DFT results

r2SCAN0 gives ScTaO4 (P-4m2, tetragonal) (on the lattice of AlTaO4) a calculated band-gap energy of 5.2 eV. HSE06 predicts that NaLiY2S4 (P-1, triclinic) (P-1 order) has a calculated band-gap energy of 2.9 eV. PBEsol predicts that Au3Ag3Sn2 (Pmm2, orthorhombic) has a calculated band-gap energy of 0.0 eV. HSEsol predicts that InGaO3 (Cm, monoclinic) has a calculated band-gap energy of 2.7 eV. When InGaO3 (β-Ga2O3 type, C2/m) is measured, the band gap is 3.3 eV (approximate). HSE06@PBE gives Ba2AgSb (Fm-3m, cubic) (+1% biaxial strain in the (110) plane, other dimensions held) a calculated band-gap energy of 0.5 eV. HSE06@PBE predicts that HfS3 (P21/m, monoclinic) (-3% uniaxial strain along [001], other dimensions held) has a calculated band-gap energy of 2.0 eV. As measured, unstrained HfS3 (ZrSe3 type, P21/m) has an optical gap of 2.8 eV (optical absorption). mBJ predicts that SrAl2ZrO6 (R32, rhombohedral) has a calculated band-gap energy of 4.3 eV. r2SCAN+rVV10 gives ordered InP0.5Sb0.5 (R-3m, rhombohedral) a calculated band-gap energy of 0.0 eV. PBE predicts that Nb4AlN5 (C2/m, monoclinic) (-2% biaxial strain in the (100) plane) has a calculated band-gap energy of 0.0 eV. PBE gives pyrochlore Cd2Ta2O7 a calculated band-gap energy of 2.0 eV. In experiments on it, the band gap is 3.35 eV. LDA gives WMoS2Se2 (P-6m2, hexagonal) (+1% biaxial strain in the (0001) plane, other dimensions held) a calculated band-gap energy of 0.4 eV. Measurements on WMoS2Se2 (alloy, P63/mmc) find an optical gap of 1.74 eV (nanostructure, UV-Vis absorbance). r2SCAN predicts that Ta2NbPS10 (Pmm2, orthorhombic) has a calculated band-gap energy of 0.0 eV.